Simulation summary

Sr-åkermanite (Sr2MgSi2O7) (#113); revPBE; lattice constant a: 8.155 Å; lattice constant c: 5.277 Å [experiment: a = 8.01, c = 5.164 Å (powder X-ray diffraction)]
α-Sr3(PO4)2 (R-3m); RPBE; lattice constant a: 5.542 Å; lattice constant c: 20.370 Å [experiment: a = 5.39, c = 19.785 Å (diffraction)]
defect chalcopyrite ZnGa2S4, r²SCAN-relaxed geometry; an optimally tuned hybrid with spin-orbit coupling; calculated band gap: 4.0 eV
pyrochlore La2Hf2O7 (Fd-3m); HSE06; highest phonon at Γ with LO-TO splitting: 761 cm⁻¹
Ge1 Li2 O3 (#36); B3LYP; bulk modulus: 70 GPa
Cs2 Hg3 I8 (#8); r²SCAN+D3; lattice constant a: 7.410 Å; lattice constant b: 22.019 Å; lattice constant c: 7.741 Å; cell angle β: 110.04 degrees
cotunnite-type SnCl2 (#62); RPBE (remark: it relaxed far from the starting structure); formation energy: -1.0 eV per atom [experiment: formation enthalpy = -325.1 kJ/mol, or -1.123 eV/atom (298 K, tabulated standard enthalpy of formation)]
calcite-type MnCO3; r²SCAN; lattice constant a: 4.772 Å; lattice constant c: 15.580 Å [experiment: a = 4.768, c = 15.635 Å (calcite type)]